Calculated properties

Crystal & Space group & Case & Theory & Remark & Mean atomic volume [Å³ per atom] & experimental value \\
\hline
cubic Co$_4$CuTi & #216 & - & DFT-LDA & - & 11.0 & - \\
orthorhombic Ru$_6$Ti$_5$ & #71 & -1% biaxial strain in the (100) plane & r²SCAN & - & 14.9 & - \\
laitakarite (Bi4Se3) & R-3m & - & PET-MAD-S 1.6+D3(BJ) (machine-learned potential) & - & 30.8 & volume = 30.08 Å³/atom (diffraction) \\
rhombohedral B$_3$Cr & #166 & - & GGA-PBEsol & - & 7.3 & - \\
tetragonal CoPdPtSi$_3$ & #99 & - & r²SCAN & - & 12.9 & - \\
orthorhombic Rh$_2$Ru$_3$Sc$_6$ & #71 & - & HSE & - & 17.6 & - \\
orthorhombic As$_4$Ru & #20 & - & HSE12s+SOC & - & 18.5 & - \\
trigonal Hg$_5$MgS$_2$Te$_4$ & #156 & - & r²SCAN & - & 32.0 & - \\
orthorhombic Be$_2$STe & #26 & - & r2SCAN50 & - & 17.9 & - \\
tetragonal Au$_2$GeHgS$_4$ & #121 & - & HSE & - & 22.8 & - \\
C4H12Br6O4Ta2 & P-1 & -4.5% biaxial strain in the (001) plane & r2SCAN+D3(BJ) & - & 13.7 & unstrained C4H12Br6O4Ta2 (P-1): volume = 14.38 Å³/atom (100 K, diffraction) \\
rhombohedral As$_2$BaNb & #166 & - & GGA-PBEsol & - & 23.7 & - \\
tetragonal AgErTe$_2$ & #113 & - & HSE & - & 29.5 & - \\
monoclinic RhSeSO$_8$ & #8 & - & r2SCAN+D3(BJ) & doubtful: it relaxed to a cell whose proportions differ from the given one's by over 8% & 13.3 & - \\
ScMn2Ga4 & I4/mmm & - & r²SCAN & - & 15.6 & - \\
orthorhombic Fe$_3$MnNi$_3$Pt & #44 & - & r²SCAN & - & 12.2 & - \\
orthorhombic Ge$_4$Hf$_2$Ni$_4$Si & #71 & - & HISS & - & 14.5 & - \\
Sc8Pt4Cu2ZnCd & P2/m & - & GGA-PBEsol & - & 17.6 & - \\
zinc blende GeSi & #216 & -1.2% uniaxial strain along [001] & HSE & - & 21.3 & - \\
CHf$_2$S MAX phase & #194 & -2% biaxial strain in the (0001) plane & PET-OMAD-S (machine-learned potential) & - & 14.1 & - \\
rhombohedral AgBr$_6$Cu & #148 & - & GGA-PBEsol & - & 25.8 & - \\
cubic ReSTe & #216 & - & GGA-PBEsol & - & 21.0 & volume = 21.11 Å³/atom (296 K, diffraction) \\
trigonal BeCd$_5$O$_6$ & #156 & - & SevenNet-l3i5 (machine-learned potential) & - & 15.5 & - \\
tetragonal As$_4$CdCuGe$_2$ & #82 & +2.4% biaxial strain in the (001) plane & PET-MAD-S 1.6 (machine-learned potential) & - & 23.6 & - \\